Crystal  Space group  Case  Method  Remark  Result  measured
ordered NiAs0.5Sb0.5  P-6m2  external pressure of 4 GPa  PBE  -  relative volume variation -3.034 %  -
Co1 Fe7  Im-3m  (001)-plane biaxial strain: +2.4%  EAM (force field)  -  energy relative to the unstrained structure 7.934 meV/atom; direction-averaged in-plane stress σ_ip (positive for tension) 4.568 GPa  -
Al1 I2 Pd4 Ti1  Imm2  (001)-plane biaxial strain: -1.2%  LDA  -  density of states N(E) averaged over approximately E_F ± 0.2 eV 0.783 states/eV per atom  -
Cd1 Zr2  I4/mmm  -  PBE  without LO-TO splitting  maximum zone-center phonon frequency (no LO-TO splitting) 176 cm-1  -
Mg3 S1 Se2  Imm2  -  LDA  -  E_form -1.35 eV per atom  -
calcite-type ScBO3  -  -  PBE  -  volume per atom 10.2 Å³/atom  volume 9.93 Å³/atom (diffraction)
fluorite-type SiO2  Fm-3m  -  PBE+D3(BJ)  doubtful: it includes the strain energy of another functional's geometry  ΔE relative to P1 831.7 meV/atom  -
Ge2 Ir1 Mo1  P21  -  MACE-MPA-0 (machine-learned potential)  -  volume per atom 15.1 Å³/atom  -